Task: estimate the GGA-PBEsol result for MgSnH$_{6}$ in R-3.
Answer: effective mass of electrons 0.26 m_e

Q: What does mTASK give for YSc$_{2}$Pd$_{3}$ in P4/mmm (under an applied pressure of 5 GPa)?
A: The D(E) averaged from about 0.2 eV below to about 0.2 eV above E$_{F}$ is 0.524 states/eV per atom.

Q: What does SevenNet-l3i5 (machine-learned potential) give for CaLaPd$_{2}$As$_{2}$ in P-3m1?
A: The volume is 22.0 Å³/atom.

When AgGaS2 (chalcopyrite, I-42d) is measured, the density is 4.72 g/cm³ (X-ray).
Task: estimate the r²SCAN result for AgGaS2 in Amm2.
Answer: crystal density 4.641 g/cm3, mean distance to the closest neighbouring atom 2.323 angstrom, unit cell dimension a 8.052 angstrom, unit cell dimension b 7.689 angstrom, c 11.18 angstrom and average nearest-neighbor distance at the 4-coordinate Ga site 2.349 angstrom

Task: estimate the OFR2 result for PtPdNiGa in Pmmm.
Answer: D(E) averaged from about 0.2 eV below to about 0.2 eV above E$_{F}$ 0.725 states/eV per atom, Fermi-surface average of v$_{F}$ 3.001 10⁵ m/s, spin polarization around the Fermi energy -40.31 % and highest spin magnetic moment among all atomic sites 0.539 Bohr magnetons

Task: estimate the r²SCAN result for bismite (Bi$_{2}$O$_{3}$) (under uniaxial strain of -2% in the [100] direction).
Answer: distance from Bi to its farthest first-shell neighbor 2.756 angstrom and average transverse strain 0.890 %

Q: What does r²SCAN give for Mg2Cu in P-3m1 (on the lattice of Al2Cu)?
A: The D(E) averaged from about 0.2 eV below to about 0.2 eV above E$_{F}$ is 0.293 states/eV per atom.

Task: estimate the GGA-PBEsol result for InAl$_{3}$As$_{4}$ in Amm2.
Answer: calculated band gap 1.11 eV

Task: estimate the HSE result for PbZn$_{2}$O$_{3}$ in Immm.
Answer: K$_{0}$ 135 GPa

Q: What does r²SCAN give for SrSbO$_{3}$ in C2/m?
A: The strong-absorption onset (α = 10 μm⁻¹) is 2.184 eV, the power reflection coefficient at 589 nm is 27.81 %, the index of refraction n for 589 nm light is 3.215, the 589 nm extinction coefficient is 0.221, the index of refraction n for 193 nm light is 2.259 and the 193 nm extinction coefficient is 0.742.

Task: estimate the PET-MAD-S 1.6 (machine-learned potential) result for Sr$_{3}$Cu$_{2}$Sn$_{2}$ in Immm (remark: without LO-TO splitting).
Answer: top zone-centre optical mode 176 cm⁻¹

When unstrained CuCN2 (Cmcm) is measured, the volume is 10.86 Å³/atom (diffraction).
Q: What does GGA-PBEsol give for CuCN$_{2}$ in R-3m (under uniaxial strain of -3% in the [0001] direction)?
A: The volume is 9.8 Å³/atom.

Task: estimate the OFR2 result for Au$_{2}$CuSn$_{4}$ in C2/m.
Answer: calculated band gap 0.00 eV

Q: What does GGA-PBEsol give for Hf$_{2}$PtSi$_{2}$ in C2/m (in the unit cell of Hf$_{2}$NiSi$_{2}$)?
A: The Debye temperature derived from elastic moduli is 323.0 K.

Task: estimate the MACE-MPA-0 (machine-learned potential) result for HfZrFe$_{4}$ in P-3m1 (in the unit cell of HfTiFe$_{4}$).
Answer: K$_{0}$ 188 GPa

Task: estimate the GGA-PBEsol result for MoAu$_{5}$ in P2/m (+0.8% (001) biaxial strain).
Answer: volume 16.9 Å³/atom